With HSE06, we obtain for sanmartinite (zinc tungstate) a calculated smallest direct gap of 4.300 eV. With HSE06@PBE, we obtain for the (101) surface of ZnGa2S4 (space group I-42m) (9.3 Å film) an electron affinity of 3.88 eV. Calculations on ordered Ta0.5Nb0.5C (space group P4/mmm) with PET-MAD-S 1.6 (machine-learned potential) yield a volume of 11.2 Å³ per atom. With r2SCAN+SOC, we obtain for the ordered Zr0.5Ti0.5Si (100) surface (space group Pmn21) (t_film = 9.2 Å) (remark: doubtful: it includes the strain energy of another functional's geometry) a surface energy of 1.91 J/m². Calculations on V_Te× (next to 3 Sb and 3 Te) in GST124 (GeSb2Te4) (space group R-3m) (28-atom supercell) with r2SCAN+SOC yield a density of states within about 0.4 eV of the Fermi level of 0.486 states/eV per atom. With PBE, we obtain for ordered Sr0.5Ca0.5MoO4 (space group I-4) an energy of formation of -2.55 eV per atom. Calculations on V_In× in ordered InSb0.75P0.25 (space group P-43m) (32-atom cell, μi = μi(pure element)) with r2SCAN (remark: doubtful) yield a defect formation energy of 2.51 eV. Calculations on MnCoFeNi5 (space group P4/mmm) with PBEsol yield a density of states within about 0.4 eV of the Fermi level of 1.296 states/eV per atom, a spin polarisation near the Fermi level of -31.73 % and a largest spin moment on one atom of 2.684 μB. With PBEsol, we obtain for V_O× (site 5 of 8) in ordered Zr0.25Ti0.75O2 (space group Pm) (24-atom cell, μi = μi(pure element)) a defect formation energy of 5.77 eV. Calculations on a neutral O vacancy (next to 3 Lu and 1 V) in LuFeVO4 (space group R3m) (28-atom cell, from the pure elements) with PBE yield a defect formation energy of 6.22 eV. Calculations on Si_C in TaWC (space group P3m1) (1 of 9 replaced) with PBE (remark: doubtful: it includes the strain energy of another functional's geometry) yield a substitution energy of 3.42 eV. Calculations on a neutral S-on-Se antisite in Ga4SeS3 (space group Imm2) (32-atom cell, from the pure elements) with LDA (remark: doubtful: it includes the strain energy of another functional's geometry) yield a defect formation energy of -0.32 eV. Calculations on Li2SO (space group P63mc) with r2SCAN yield a hole mass (harmonic mean over directions) of 1.228 m_e. Calculations on a 2D sheet of ordered GaTe0.5Se0.5 (space group P-3m1) (2-layer stack) with LAK yield a calculated smallest direct gap of 1.806 eV. Experimentally, GaTe0.5Se0.5 (alloy, monoclinic, C2/m) has a band gap of 1.8 eV (nanostructure, photoluminescence). With AM05, we obtain for ScGaO3 (space group R3c) a volume of 10.7 Å³ per atom. With r2SCAN, we obtain for Pt4Bi3Sb5 (space group R3) a density of states within about 0.4 eV of the Fermi level of 0.216 states/eV per atom and an energy of mixing from PtBi2 and PtSb2 in the Pa-3 structure of 10.40 meV/atom. With PW91, we obtain for a (110)-oriented surface of niobium (Nb) (space group Im-3m) (t_film = 4.7 Å) a density of states within about 0.2 eV of the Fermi level of 1.410 states/eV per atom. With PBEsol, we obtain for a thin film exposing the (010) face of BaSnS2 (roughly 12 angstroms thick) an electron affinity of 2.04 eV. With PBEsol, we obtain for WAu3 (space group Fm-3m) a volume of 16.8 Å³ per atom. Calculations on ordered Sn0.5Ge0.5Se (space group P21/m) with rev-vdW-DF2 yield an energy of formation of -0.35 eV per atom. With PBE, we obtain for the NbRu3Al2 (10-10) surface (space group P-3m1) (t_film = 15.0 Å) a work function of 4.36 eV. Calculations on NbIrGe (space group Pnma) with PBE yield a lattice constant a of 6.498 Å, a lattice constant b of 3.919 Å, a lattice constant c of 7.459 Å, a density of 12.51 g/cm³, a mean distance to the nearest neighbour of 2.550 Å and a shortest distance between two atoms of 2.468 Å. As measured, NbIrGe (Pnma) has a = 6.455, b = 3.892, c = 7.411 Å (diffraction, on the paper's own axes). Calculations on GeC3 (space group P-4m2) with PET-OMat-S (machine-learned potential) (remark: doubtful: the cell and its end members may not have kept one structure) yield an energy of mixing from Ge and C in the Fd-3m structure of 830.5 meV/atom. With BLYP, we obtain for sodium tantalate (NaTaO3) (space group R3c) (remark: doubtful: it includes the strain energy of another functional's geometry) an energy of formation of -2.76 eV per atom. Measurements on NaTaO3 (orthorhombic perovskite, Pnma) find a formation enthalpy of -1378 kJ/mol (powder, 298 K, oxide melt solution calorimetry with thermochemical cycle).